First-principles data

Calculations on tetragonal intermetallic CuAl in #123 with r2SCAN yield a volume of 12.9 Å³/atom. Experiment gives CuAl (C2/m) a volume of 14.03 Å³/atom (diffraction).

With SevenNet-l3i5 (machine-learned potential), we obtain for orthorhombic potassium scandium titanium oxide (KScTi<sub>2</sub>O<sub>6</sub>) in #38 a lowest optical phonon at the zone centre (negative if imaginary) of -90.01 cm⁻¹.